Li4SrP2 [R-3m], (10-10) surface, 3.7 Å film | DFT (PBE) (remark: doubtful: it includes the strain energy of another functional's geometry) | specific surface energy: 0.8 J m⁻²
LaY [R3m], (11-20)-oriented surface, 7.4 Å thin film | PET-OMAD-S (machine-learned potential) | specific surface energy: 0.8 J m⁻²
WTe2 [Pmn21], sheet, 1 layer | PET-OMat-S (machine-learned potential) (remark: doubtful: it includes the strain energy of another functional's geometry) | ΔEf: -0.1 eV/atom
CsK3Se5S [P1] | DFT (PBE) (remark: doubtful: it includes the strain energy of another functional's geometry) | enthalpy of mixing ΔH_mix from the Cm end members CsK3Se6 and CsK3S6: 1.609 meV/atom
GeSiO4 [P2_1/c] | DFT (PBE) | average volume per atom: 9 Å³/atom
Mg3ZnS4 [Cmmm] | BLYP+D3 | ΔEf: -1.5 eV/atom
Ce4IrRuFe2Si4 [I-42m] | DFT (PBEsol) | ρ_calc: 8.104 g cm⁻³ | average distance from each atom to its closest neighbor: 2.571 Å | a: 5.730 Å | c: 13.45 Å | average distance d_avg from Ru to the 4 nearest atoms: 2.373 Å | average distance d_avg from Ir to the 4 nearest atoms: 2.392 Å
WSi2 (tungsten silicide), (110) thin film, film thickness ~9 Å | DFT-LDA | WF: 5.0 eV
FeNi2B3 [C2/m] | DFT (PBE) | net magnetization: 0.1 μ_B/atom
Fe5Co4Ni [Cmmm] | WC | density of states N(E) averaged over approximately EF ± 0.4 eV: 0.917 states/eV per atom | spin polarisation of the electronic states near the Fermi level: -63.41 % | maximum atom-resolved spin moment: 2.715 μ_B
MoSSe [Cm], nanosheet, number of layers: 2 | HSE06@PBE | calculated direct band gap: 1.972 eV
A15 Nb3Sn [Pm-3n] | MACE-MPA-0 (machine-learned potential) | average volume per atom: 19 Å³/atom [measured: volume 18.33 Å³/atom (diffraction)]
4H-zinc monosulfide, (10-10)-oriented surface, 10.0 Å thin film | HSE06@PBE | ionisation energy: 6.7 eV [measured: ZnS (phase not stated): ionisation energy 7.5 eV (photothreshold)]
TlBi [F-43m], (110) surface, 4.8 Å film | DFT (PBEsol) | electron affinity (EA): 3.9 eV
TaMo3S8 [P-6m2], neutral Mo vacancy (site 1 of 2), 36-atom cell | PBE+D3(BJ) | density of states N(E) averaged over approximately EF ± 0.4 eV: 0.400 states/eV per atom
W2Mo2Se7Te [P3m1], neutral Se-on-Mo antisite (next to 6 Se), 36-atom cell | PBE+D3(BJ) | calculated gap between the highest occupied and lowest unoccupied levels: 0.000 eV
La2O2Se [P-3m1], (11-20) surface, 4.0 Å film | HSE06@PBE | calculated band gap: 3.5 eV
orthorhombic germanium(II) sulfide, nanosheet, number of layers: 2 | rev-vdW-DF2 | ionisation energy: 5.1 eV [measured: GeS (orthorhombic (GeS-type, Pnma)): ionisation energy 5.7 eV (photoemission)]
C54 titanium disilicide | DFT (PBEsol) | average volume per atom: 14 Å³/atom [measured: volume 14.14 Å³/atom (diffraction)]
TiVO4 [Cmmm], (010) surface, 13.0 Å film | RPBE (remark: doubtful: it includes the strain energy of another functional's geometry) | specific surface energy: 0.0 J m⁻²
TiAlSi [Pm] | DFT (PBE) | density of states N(E) averaged over approximately EF ± 0.4 eV: 0.486 states/eV per atom
21R-carborundum [R3m], Ga at the Si position (site 2 of 7), with 4.76% gallium | DFT (PBEsol) (remark: doubtful) | calculated largest eigenvalue gap in the neighborhood of the Fermi level: 1.508 eV [measured: undoped SiC (21R, R3m): band gap 2.85 eV]
InAlO3 [R3c] | HSE06@PBE | calculated band gap: 4.1 eV
Li4CaMgSi2 [R3m], (11-20) surface, 9.0 Å film | DFT (PBEsol) | specific surface energy: 0.8 J m⁻²
rhombohedral nickel sulphide, (11-20)-oriented surface, 14.1 Å thin film | DFT (PBEsol) | specific surface energy: 0.8 J m⁻²
MgZnTe2 [R3m], (11-20)-oriented surface, 8.8 Å thin film | DFT (PBE) | ionisation energy: 5.5 eV
gamma-GaSe [R3m], sheet, 2 layers | DFT-LDA | calculated direct band gap: 1.392 eV [measured: GaSe (R3m): band gap 2.3 eV (film, doped, 3 layers, 77 K, Scanning tunnelling spectroscopy)]
Cd2Hg2TeSSe2 [Pm] | DFT (PBEsol) | average volume per atom: 29 Å³/atom
HfSi (hafnium monosilicide), (10-10) thin film, about 13 Å thick, with aluminum in place of the outermost silicon | DFT (PBE) | density of states N(E) averaged over approximately EF ± 0.2 eV: 0.487 states/eV per atom
FeB4 (iron tetraboride) [Pnnm] | DFT (PBE) | density of states N(E) averaged over approximately EF ± 0.2 eV: 0.314 states/eV per atom
Ga5PAs4 [Cm], Hg at the Ga position (site 3 of 5), on 1 of 15 sublattice sites | DFT (r2SCAN) | substitutional energy: 1.9 eV
Ge3Si3N8 [P-6], neutral vacant N site (next to 3 Si), cell size N_atoms = 28 | DFT-LDA (remark: doubtful) | cell spin magnetic moment: 1 μ_B